| compound | symmetry | system | functional | result | measured |
|---|---|---|---|---|---|
| bcc Cs | - | - | DFT (r2SCAN) | volume 122 Å^3/atom | volume 111.66 Å³/atom (78 K, diffraction) |
| InYAl2N4 | No. 111 | neutral V_Y center, 32 atoms per supercell | DFT-PBE | theoretical maximum bandgap in the neighbourhood of the Fermi energy 0.542 eV; theoretical ε(lowest unoccupied) − ε(highest occupied) 0.256 eV | - |